Calculated properties

1. TiMo3 in P4/mmm, tetragonal: EAM (force field) cell volume per atom 16.0 Å³/atom
2. GeSi2 in P-3m1, trigonal, +3% biaxial strain parallel to (0001): WC cell volume per atom 22.0 Å³/atom
3. HfZrV2Sn2 in Cmcm: r2SCAN+D3(BJ)-ATM+SOC cell volume per atom 19.1 Å³/atom
4. chalcopyrite AgTlSe2 in I-42d, tetragonal: HSE cell volume per atom 29.3 Å³/atom; vs measured: AgTlSe2 (P-31m): volume = 28.01 Å³/atom (diffraction)
5. Ba2GaBiO6 in Fm-3m, cubic: B1WC cell volume per atom 13.5 Å³/atom
6. TiSn in I4/mmm, tetragonal: rev-vdW-DF2 cell volume per atom 22.2 Å³/atom
7. BaRh3B2 in P6/mmm, hexagonal, +2% biaxial strain parallel to (0001): optB88-vdW cell volume per atom 14.8 Å³/atom
8. HfSi5Mo2Ru4 in I4/mmm: GGA-PBEsol cell volume per atom 13.4 Å³/atom
9. NbVF6 in I4/mmm, tetragonal, +1.5% biaxial strain parallel to (001): GGA-PBEsol cell volume per atom 16.2 Å³/atom
10. magnesium orthosilicate in I-42d, tetragonal, at 3 gigapascals: r²SCAN cell volume per atom 10.6 Å³/atom; vs measured: Mg2SiO4 (Pnma) at ambient pressure: volume = 10.37 Å³/atom (295 K, diffraction)
11. LaYO4 in Cm, monoclinic: r²SCAN cell volume per atom 14.1 Å³/atom
12. roquesite (copper indium sulfide), at 1.5 gigapascals: GGA-PBEsol cell volume per atom 20.4 Å³/atom; vs measured: CuInS2 (I-42d) at ambient pressure: volume = 21.20 Å³/atom (diffraction)
13. LuMoO4I in C2/m, monoclinic: GGA-PBEsol cell volume per atom 18.5 Å³/atom
14. ordered InSe0.5S0.5 in Cm, monoclinic, under uniaxial strain of +2% in the [010] direction: rev-vdW-DF2 cell volume per atom 25.6 Å³/atom
15. yttrium dialuminide in P6/mmm, hexagonal, -1% biaxial strain parallel to (0001): GGA-PBEsol cell volume per atom 20.3 Å³/atom
16. In2O3 in Pbcn: CHGNet 0.3.0 (machine-learned potential) cell volume per atom 12.8 Å³/atom; vs measured: In2O3 (R-3c): volume = 12.61 Å³/atom (diffraction)
17. chalcopyrite zinc germanium nitride: GGA-PBEsol cell volume per atom 11.3 Å³/atom; vs measured: ZnGeN2 (Pna21): volume = 11.40 Å³/atom (diffraction)
18. Y4NS3 in Cmmm, orthorhombic: MS-B86bl cell volume per atom 19.7 Å³/atom
19. RbAuS in Cmcm, orthorhombic: r²SCAN cell volume per atom 30.3 Å³/atom; vs measured: volume = 29.63 Å³/atom (diffraction)
20. Na2LaScSeS3 in Pm, monoclinic: vdW-DF3-opt2 cell volume per atom 23.2 Å³/atom
21. Cr2Pt4NiPd in I4/mmm: GGA-PBEsol cell volume per atom 13.8 Å³/atom
22. Bi2O2Se in I4/mmm, +0.5% uniaxial strain along [100]: r2SCAN+D3(BJ) cell volume per atom 18.3 Å³/atom; vs measured: unstrained Bi2O2Se (I4/mmm): volume = 18.49 Å³/atom (diffraction)
23. HgHfCl6 in R-3, rhombohedral, under uniaxial strain of +1.5% in the [0001] direction: r²SCAN cell volume per atom 25.8 Å³/atom
24. MgNiSi in P4/nmm: r²SCAN cell volume per atom 14.9 Å³/atom
25. YbRu2Si2 in I4/mmm: GGA-PBEsol cell volume per atom 16.2 Å³/atom
26. NiGaAl in F-43m, cubic: HSE cell volume per atom 14.9 Å³/atom
27. lead titanium oxide in P2_1/m, monoclinic, +1.5% biaxial strain parallel to (100): PET-OMAD-S (machine-learned potential) cell volume per atom 15.6 Å³/atom; vs measured: unstrained PbTiO3 (P4mm): volume = 12.67 Å³/atom (158 K, diffraction)
28. PbHg2Zn2Se5 in I-4m2: r2SCAN+rVV10 cell volume per atom 27.8 Å³/atom
29. Y3Cu3SiGe2 in P-62m: DFT-LDA cell volume per atom 17.3 Å³/atom
30. Nb2WSi6 in C222: r²SCAN cell volume per atom 14.1 Å³/atom
31. AgC2N3 in Pnma: PET-MAD-S 1.6 (machine-learned potential) cell volume per atom 14.6 Å³/atom; vs measured: volume = 14.53 Å³/atom (diffraction)
32. CaCuTeF in P4/nmm, -0.75% biaxial strain in the (001) plane: r2SCANh cell volume per atom 18.7 Å³/atom